- ZrLu3Se4 (Pm-3m, cubic): PET-OMAD-S (machine-learned potential) formation energy -1.39 eV/atom
- RuWC (R3m, rhombohedral): DFT-PBEsol density 14.28 g/cc, average nearest-neighbor distance ⟨d_NN⟩ 2.105 angstrom, unit cell dimension a 2.894 angstrom, unit-cell edge length c 14.28 angstrom, average nearest-neighbor distance at the 3-coordinate Ru site 2.083 angstrom
- WCdMgGeO6 (R3, rhombohedral): DFT-PBEsol orientationally averaged effective hole mass (harmonic average) 1.587 m_0
- BiCuSeO (P4/nmm), at 8 GPa: revPBE+D3(BJ) calculated minimum direct band gap 0.716 eV
- MoSSe, sheet, +2% biaxial strain in its plane: GFN1-xTB (tight binding) (remark: without LO-TO splitting) highest Γ-point phonon frequency 363 cm-1
- CdZn4S5 (R3m): DFT (LDA) effective mass of electrons 0.16 m_0
- ZnMgAl4S8 (F-43m, cubic): DFT-PBEsol effective mass of electrons 0.40 m_0
- GeTe (P63/mmc, hexagonal): r2SCAN+rVV10 (remark: doubtful: it includes the strain energy of another functional's geometry) E − E_rocksalt 66.39 meV per atom
- HfS2, nanosheet, -2% uniaxial strain along a shortest lattice vector: RPBE E_strain 4.320 meV per atom, uniaxial stress (tension positive) -1.599 N/m
- CrSi2 (P6422, hexagonal), +2.4% uniaxial strain along [0001]: PET-OMat-S+D3(BJ) (machine-learned potential) (remark: without LO-TO splitting) highest Γ-point phonon frequency 471 cm-1 [expt.: unstrained CrSi2 (P6422): highest zone-centre phonon = 456 cm⁻¹ (single crystal, 295 K, circularly polarised Raman)]
- AlGaMn4B4 (Cmmm, orthorhombic), -1% biaxial strain in the (010) plane: DFT-PBEsol longest Mn–X distance (X = first-shell neighbor) 2.166 angstrom, ε_zz (z normal to the (010) plane) 1.141 %
- Mg2SnSiN4 (I-42m): DFT (LDA) calculated bandgap 1.66 eV
- AlGaBN3 (P3m1, trigonal), at 10 GPa: DFT-PBEsol softest optical mode frequency at q = 0 (negative if unstable) 133.5 cm-1
- MoTaC2 (P4/mmm, tetragonal): DFT-PBE elastic tensor component C13 135.7 GPa, elastic tensor component C33 687.9 GPa, elastic tensor component C44 166.7 GPa, Voigt-Reuss-Hill Poisson ratio ν_VRH 0.244, aggregate compressional wave velocity V_P 7.226 km/s, transverse acoustic velocity v_T in polycrystalline form 4.207 km/s
- SnGe2SiO8 (Pmmm, orthorhombic), +2% uniaxial strain along [010]: MACE-MPA-0+D3(BJ) (machine-learned potential) E_strain 4.733 meV per atom, uniaxial tensile stress (negative in compression) 7.558 GPa
- HfZrPb2O6 (P4mm, tetragonal), at 7.5 GPa: HSE06@PBE calculated bandgap 3.23 eV